Computed values

LaFeSi, slab cut parallel to the (100) plane, thickness: approx. 8 Å, indexing: ordered cell, substitution: Y for outermost La | GGA-PBEsol | average nearest-neighbor distance: 2.396 Å | thickness d from the bottommost to the topmost atom: 5.859 Å | distance from a substituted site to the nearest host atom in the film: 2.732 Å
IrCoSi4 in R-3m, (11-20) surface, 7.7 Å film | GGA-PBEsol | density of states N(E) averaged over approximately EF ± 0.2 eV: 0.500 states/eV per atom
Ge3BrI5 in P3m1 | LDA (remark: doubtful: it includes the strain energy of another functional's geometry) | enthalpy of formation: -0.72 eV per atom
CdZnTe2(11-20) surface in P3m1, 6.8 Å thick film | HSEsol | calculated band gap Eg: 2.64 eV
Sr3GaN3(0001) surface in P63/m, 13.4 Å thick film | HSE06@PBE | ionization energy: 4.17 eV
ZrCo6Si5Ge in P6mm | LDA | V/N: 11.6 Å^3/atom
Mo3CoB3 in Cmcm | r²SCAN | density of states N(E) averaged over approximately EF ± 0.4 eV: 0.450 states/eV per atom
rhombohedral CrCl3 in R-3 | HSE | maximum atom-resolved spin moment: 2.759 μ_B; vs measured: ordered moment = 2.86 μB (for Cr, at 5.5 K, by neutron diffraction, on a single crystal)
TaWN2(100) surface in Imm2, 5.8 Å thick film | r²SCAN (remark: doubtful: it includes the strain energy of another functional's geometry) | surface energy σ: 2.56 J/m^2
Bi2SeS2 in Pm | SevenNet-l3i5+D3(BJ) (machine-learned potential) | V/N: 26.2 Å^3/atom
TaWCN in Pmm2, Bi_Ta defect, Bi doping level: 25% | RPBE | density of states N(E) averaged over approximately EF ± 0.4 eV: 0.274 states/eV per atom
Ge(111) surface, film thickness: 10.0 Å, termination: H | GGA-PBE | calculated Eg^dir: 0.332 eV